First-principles data

With r²SCAN+rVV10, we obtain for NaBiSe₂ [Fd3̄m] a volume of 26.3 Å^3/atom.

With r²SCAN, we obtain for π-SnSe [P213] a volume of 28.9 Å^3/atom. Experimentally, SnSe (Fm-3m) has a volume of 27.27 Å³/atom (diffraction).